Simulation summary

Calculations on Zr4AuInN2 (P-6m2) with DFT-HSE06 yield an average volume per atom of 16.9 Å^3/atom.
Calculations on Rb2ZnSnTe4 (I-42m) with DFT-PBEsol yield an average volume per atom of 33.9 Å^3/atom.
With r2SCAN+rVV10, we obtain for AlBiSe3 (No. 160) an average volume per atom of 25.0 Å^3/atom.
Calculations on 3R-copper(I) ferrite with r2SCAN+rVV10 yield an average volume per atom of 11.2 Å^3/atom. When CuFeO2 (R-3m) is measured, the volume is 11.41 Å³/atom (diffraction).
With optB88-vdW, we obtain for Al4AuPt (No. 123) an average volume per atom of 18.1 Å^3/atom.
Calculations on Au2BiCuIn (No. 156) with DFT-PBEsol yield an average volume per atom of 20.6 Å^3/atom.
Calculations on Mg2N3V (No. 15) with PET-MAD-S 1.6+D3(BJ) (machine-learned potential) yield an average volume per atom of 11.0 Å^3/atom.
Calculations on InKO2 (No. 160) with PET-OMat-S (machine-learned potential) yield an average volume per atom of 15.2 Å^3/atom.
Calculations on ordered Cd0.75Hg0.25S (No. 38) with Stillinger-Weber (force field) yield an average volume per atom of 24.9 Å^3/atom.
With DFT-r2SCAN, we obtain for AlCaPd2 (No. 59) an average volume per atom of 20.0 Å^3/atom.
Calculations on RbAlSbH (P3m1) with PET-OMat-S (machine-learned potential) yield an average volume per atom of 27.7 Å^3/atom.
With DFT-r2SCAN, we obtain for PtSiTi (No. 186) an average volume per atom of 15.4 Å^3/atom.
Calculations on CuRu2Sc3 (No. 65) with PET-OMat-S (machine-learned potential) yield an average volume per atom of 16.7 Å^3/atom.
Calculations on barium silicide (No. 194) with DFT-PBEsol yield an average volume per atom of 24.3 Å^3/atom. In experiments on BaSi2 (P-3m1), the volume is 25.20 Å³/atom (diffraction).
Calculations on lead(II) selenide (No. 129) with r2SCAN+rVV10 yield an average volume per atom of 28.4 Å^3/atom. As measured, PbSe (Fm-3m) has a volume of 28.67 Å³/atom (298 K, diffraction).
Calculations on KSbTe2 (No. 166) with DFT-r2SCAN yield an average volume per atom of 35.9 Å^3/atom.